First-principles data

hexagonal AlNTi2 (space group P6_3/mmc) | DFT (PBE) | longitudinal speed of sound 8.54 km/s | transverse speed of sound 5.25 km/s | Debye temperature 728 K [measured: longitudinal speed of sound = 8700 m/s (211 MAX phase), transverse speed of sound = 5100 m/s (211 MAX phase), Debye temperature = 730 K (polycrystal, from elastic constants, ultrasonic pulse echo)]